Simulation summary

* cubic Laves phase lanthanum dialuminide: r²SCAN lattice constant a 8.131 Å; vs experimental value: a = 8.125 Å (C15)
* MgLaCu intermetallic (space group #189), (101̄0) slab, thickness t = 19.8 Å: EV93 density of states within about 0.2 eV of the Fermi level 1.040 states/eV per atom
* potassium barium uranium oxide K₄BaU₃O₁₂ (space group #229), plutonium dopant on a uranium site (Pu_U), 1 in every 6 substituted: GGA-PBEsol lattice constant a 8.770 Å, mean distance from the doped site to its 2 nearest neighbours 1.861 Å, change in volume per atom -0.509 %
* (100)-oriented AuAg₂SiSe₄ surface (space group #121), thickness t = 5.8 Å: r²SCAN work function 6.0 eV
* zinc orthosilicate-II, iron dopant on a zinc site (Fe_Zn), 1 in every 12 substituted: PBEsol+DMFT largest lasting moment of a d shell in the paramagnet 3.867 μB, largest instantaneous moment of a d shell 3.885 μB
* cesium gallium phosphide Cs₃GaP₂ (space group #14), cadmium dopant on a gallium site (Cd_Ga) (site 1 of 2), 1 in every 8 substituted: HSE (remark: doubtful: it includes the strain energy of another functional's geometry) substitution energy 1.7 eV
* ordered Sr₀.₅Ca₀.₅CuP (space group #164): AM05 (remark: doubtful: the average over energy may be far from the value at the Fermi level itself, and can even change the other way) density of states within about 0.4 eV of the Fermi level 0.179 states/eV per atom
* Hf₂CoNi₆ intermetallic (space group #12), (001) slab, thickness t = 11.9 Å: GGA-PBEsol density of states within about 0.2 eV of the Fermi level 1.115 states/eV per atom, spin polarisation near the Fermi level -23.31 %, largest spin moment on one atom 0.719 μB
* Sr8Ag (space group I4/mmm): MACE-MPA-0 (machine-learned potential) formation energy 0.0 eV/atom
* strontium manganese bismuth oxide Sr₂MnBiO₆ (space group #12): MACE-MPA-0 (machine-learned potential) volume 14 Å³/atom
* Bi₂OSF₂ (space group #26): DFT-LDA (remark: doubtful: it includes the strain energy of another functional's geometry) formation energy -1.6 eV/atom
* (110)-oriented ordered Cd₀.₅Zn₀.₅S surface (space group #122), thickness t = 4.0 Å: r²SCAN electron affinity 3.5 eV
* scandium nickel gallium silicide Sc₃NiGa₃Si₂ (space group #157), neutral antisite nickel on the silicon sublattice (Ni_Si), 27 atoms per supercell: r²SCAN mean outward shift of the defect site's first shell of neighbours -0.075 Å, largest shift of a host atom 0.098 Å
* titanium indium nitride Ti₂InN (space group #194), beryllium dopant on an indium site (Be_In), 1 in every 8 substituted: GGA-PBEsol density of states within about 0.4 eV of the Fermi level 0.496 states/eV per atom
* TiNb3C2P2 (space group P3m1), Bi substituting for P (next to 3 Nb and 3 Ti), 1 in 8: GGA-PBEsol substitution energy 3.3 eV
* cobalt(II) fluorosulfate (space group #147), 2D slab, 2-layer: r2SCAN+rVV10 (remark: doubtful) mean spacing of the layers 6.701 Å
* MnRhAsO (space group P4/nmm), neutral N interstitial, 32-atom cell: BEEF-vdW density of states within about 0.4 eV of the Fermi level 0.287 states/eV per atom, spin polarisation near the Fermi level 5.11 %, net spin moment of the cell 2.156 μB, largest spin moment on one atom 4.196 μB
* CdHgC4N4S4 (space group I-4), P substituting for S, 12.5% P: r²SCAN calculated widest gap near the Fermi level 1.328 eV, calculated gap between filled and empty levels 1.149 eV; vs experimental value: undoped CdHgC4N4S4 (I-4): band gap 3.27 eV
* Ru₂Al₁₁Pb intermetallic (space group #1), pair in the far arrangement: r2SCAN+SOC (remark: doubtful: it includes the strain energy of another functional's geometry) interaction energy of the pair (negative for attraction) -0.197 eV
* Hg₃AsS₄Br (space group #186), gold dopant on a mercury site (Au_Hg), 1 in every 12 substituted: SOGGA (remark: doubtful: it includes the strain energy of another functional's geometry) substitution energy 1.3 eV
* (101̄1)-oriented rhombohedral holmium oxide fluoride surface, thickness t = 6.4 Å: GGA-PBEsol electron affinity 5.3 eV
* Co₁₁Pb₅ intermetallic (space group #221): SevenNet-0 (machine-learned potential) shear modulus (Hill average) 10.54 GPa, Young's modulus (Hill average) 30.82 GPa, elastic constant C11 136.2 GPa, elastic constant C12 134.2 GPa, elastic constant C44 30.43 GPa, highest zone-centre vibration of the computed cell 186.5 cm⁻¹
* WCr₄ intermetallic (space group #87), neutral antisite tungsten on the chromium sublattice (W_Cr), 25 atoms per supercell: SCAN density of states within about 0.4 eV of the Fermi level 0.648 states/eV per atom
* hafnium germanate (space group #141): HSE lattice constant a 6.678 Å, lattice constant c 6.247 Å, density 7.513 g/cm³, mean distance to the nearest neighbour 1.802 Å, shortest distance between two atoms 1.739 Å